Computed values

Crystal & Space group & Case & Method & Remark & Maximum zone-center phonon frequency (no LO-TO splitting) [cm⁻¹] & measured \\
\hline
ZrMo₂O₈ & Pmn2₁ & (001)-plane biaxial strain: -0.8% & r2SCAN & without LO-TO splitting & 1018 & - \\
Pb2CdSnS4 & R3m & - & PET-OMat-S (machine-learned potential) & without LO-TO splitting & 233 & - \\
CuGaAl & P4/nmm & - & MACE-MPA-0 (machine-learned potential) & without LO-TO splitting & 273 & - \\
CsRbTe & F-43m & - & PBEsol & without LO-TO splitting & 78 & - \\
Ta5Pt & C2/m & - & PBEsol & without LO-TO splitting & 186 & - \\
SrSnF6 & R-3m & - & SevenNet-0 (machine-learned potential) & without LO-TO splitting & 562 & - \\
ordered Ba₀.₅Sr₀.₅In₂S₂Se₂ & C222 & 4 GPa & HSE12 & without LO-TO splitting & 373 & - \\
GaIn4As3P2 & R3m & - & r2SCAN & without LO-TO splitting & 331 & - \\
ordered Ga₀.₂₅Al₀.₇₅As₀.₅P₀.₂₅Sb₀.₂₅ & Pm & (001)-plane biaxial strain: -1% & PET-OMAD-S (machine-learned potential) & without LO-TO splitting & 401 & - \\
Ca2HgI4 & R-3m & - & rVV10 & without LO-TO splitting & 223 & - \\
InGa₃NSb₃ & Cm & - & PBEsol & without LO-TO splitting & 610 & - \\
ZnSn₂ & C2/m & - & PBEsol & without LO-TO splitting & 147 & - \\
ordered ZnTe₀.₂Se₀.₈ & Immm & - & MACE-MPA-0 (machine-learned potential) & without LO-TO splitting & 170 & - \\
white tin (Sn) & - & biaxially strained by +1.6% in the (100) plane, cell otherwise fixed & LDA & without LO-TO splitting & 122 & unstrained Sn (β-Sn, I41/amd): highest zone-centre phonon 132.5 cm⁻¹ (Γ5 mode, neutron scattering) \\
Zr₂Sn & I4/mmm & - & PET-OMAD-S (machine-learned potential) & without LO-TO splitting & 188 & - \\
zinc-blende Si₀.₅Ge₀.₅ & - & +1.5% [110] uniaxial strain & HSE06 & without LO-TO splitting & 422 & Si0.5Ge0.5 (diamond-type random alloy, Fd-3m): highest zone-centre phonon 490 cm⁻¹ (film, 300 K, Raman scattering) \\